Simulation summary

[HSE06] Li2TlAsS4 (space group I-42m): energy of formation = -0.73 eV per atom
[HSE06] Zr3Ru2NbN6 (space group P3m1, no. 156) (remark: doubtful: it includes the strain energy of another functional's geometry): energy of formation = -1.04 eV per atom
[LDA] scandium orthoniobate (space group I41/a, no. 88) (remark: doubtful: it includes the strain energy of another functional's geometry): energy of formation = -3.44 eV per atom
[LDA] FeAuF6 (space group R-3, no. 148) (remark: doubtful: it includes the strain energy of another functional's geometry): energy of formation = -1.64 eV per atom
[r2SCAN+rVV10] Pd3Sn (space group Pmmn, no. 59): energy of formation = -0.52 eV per atom
[SG4] Al5Si (space group Cmmm, no. 65): energy of formation = 0.03 eV per atom
[AM05] BeCd2S3 (space group P3m1, no. 156) (remark: doubtful: it includes the strain energy of another functional's geometry): energy of formation = -0.59 eV per atom
[vdW-DF-cx] Mg2Ge2PBiAs2 (space group C2, no. 5): energy of formation = -0.15 eV per atom
[HSE06] RbGaF4 (space group P4/mmm): energy of formation = -2.88 eV per atom
[HSE06+D3(BJ)] SnNI (space group P4/nmm, no. 129): energy of formation = 0.18 eV per atom
[BEEF-vdW] MgPbSn2Te4 (space group P2/m, no. 10): energy of formation = -0.43 eV per atom
[LDA] CdZn3W4Se16 (space group P2, no. 3) (remark: doubtful: it includes the strain energy of another functional's geometry): energy of formation = -0.19 eV per atom
[r²SCAN] scheelite strontium tungsten oxide: energy of formation = -2.89 eV per atom [experiment: formation enthalpy -1639 kJ/mol (298 K, Barin's thermochemical tables)]
[HSE06] Al4ZrTiO10 (space group Amm2, no. 38): energy of formation = -3.19 eV per atom
[SevenNet-l3i5+D3(BJ) (machine-learned potential)] BiTeF (space group P3m1, no. 156): energy of formation = -1.17 eV per atom
[HSE06] BiGaO2S (space group P4mm, no. 99): energy of formation = -1.25 eV per atom
[optPBE-vdW] ZnHg4Se5 (space group I-4m2, no. 119): energy of formation = -0.22 eV per atom
[PET-OMat-S (machine-learned potential)] Ta2GaC (space group R3m): energy of formation = -0.54 eV per atom
[HSE06] HfTi3C2As2 (space group P3m1, no. 156) (remark: doubtful: it includes the strain energy of another functional's geometry): energy of formation = -1.03 eV per atom
[HSE06] NbMo2Pt (space group P4/mmm, no. 123) (remark: doubtful: it includes the strain energy of another functional's geometry): energy of formation = -0.15 eV per atom
[N12] Sc2Au3In2 (space group R-3m, no. 166): energy of formation = -0.43 eV per atom
[LDA] Sn6SSe3Te2 (space group Pmm2, no. 25) (remark: doubtful: it includes the strain energy of another functional's geometry): energy of formation = -0.35 eV per atom
[GGA-PBEsol] LaMg4Ge3 (space group P4/mmm, no. 123): energy of formation = -0.44 eV per atom
[optB88-vdW] Ge5SnS4Se2 (space group P-3m1, no. 164) (remark: doubtful: it includes the strain energy of another functional's geometry): energy of formation = -0.42 eV per atom
[vdW-DF-cx] YRhNi (space group Imma): energy of formation = -0.64 eV per atom
[rSCAN] Al3BN2Sb2 (space group Cm, no. 8) (remark: doubtful: it includes the strain energy of another functional's geometry): energy of formation = -0.32 eV per atom
[MS2] BaNb2F6 (space group P-31m) (remark: doubtful: it includes the strain energy of another functional's geometry): energy of formation = -2.72 eV per atom
[HSE06] W4Cu (space group I4/mmm, no. 139) (remark: doubtful: it includes the strain energy of another functional's geometry): energy of formation = 0.34 eV per atom
[HSE06] MoGa2Al (space group I4/mmm, no. 139): energy of formation = -0.15 eV per atom
[MS-PBEl] Au3SeF2 (space group Immm, no. 71) (remark: doubtful: it includes the strain energy of another functional's geometry): energy of formation = -0.20 eV per atom
[r²SCAN] ScTi5W2Zn4 (space group I4/mmm, no. 139): energy of formation = -0.20 eV per atom
[MS-PBEl] W3In (space group Pm-3n, no. 223): energy of formation = 0.40 eV per atom